crystal & space group & case & functional & remark & result & experimental value \\
\hline
Rb2Zn3Cd5P2As4 & Fmm2, no. 42 & - & HSE & - & heat of formation -0.3 eV/atom & - \\
RhPtAl2 & P4/mmm, no. 123 & - & GGA-PBEsol & - & minimum optical phonon frequency ω_min at the Γ point (imaginary modes negative) 90.78 cm⁻¹; spectral reflectance at 589 nm 41.16 %; index of refraction at 589 nm 2.317; extinction coefficient k at 589 nm 2.179; index of refraction at 193 nm 2.365; extinction coefficient k at 193 nm 1.738 & - \\
CrHgO2 & R-3m & spins parallel & r²SCAN & - & magnetization M 0.6 μB/atom & - \\
NaNbO3 & Pm-3m, no. 221 & external pressure of 2 GPa & PET-OMat-S+D3(BJ) (machine-learned potential) & - & cell volume per atom 13 Å³/atom & NaNbO3 (Pm-3m) at ambient pressure: volume 12.24 Å³/atom (diffraction) \\
CaTeSe2 & P4mm, no. 99 & - & BEEF-vdW & - & heat of formation -0.8 eV/atom & - \\
Ru6CoIr & Pm-3 & - & r²SCAN & - & DOS near EF (about ±0.2 eV) 1.092 states/eV per atom; degree of spin polarisation around EF -11.62 %; largest local magnetic moment (spin contribution) 1.804 μ_B & - \\
Zr4Ni & I4/mmm, no. 139 & - & SevenNet-0 (machine-learned potential) & without LO-TO splitting & top zone-centre optical mode 163 cm⁻¹ & - \\
Zn2CuGaSe4 & Amm2, no. 38 & - & Hartree-Fock & doubtful: it includes the strain energy of another functional's geometry & energy relative to the I-42m ordering 68.39 meV per atom & - \\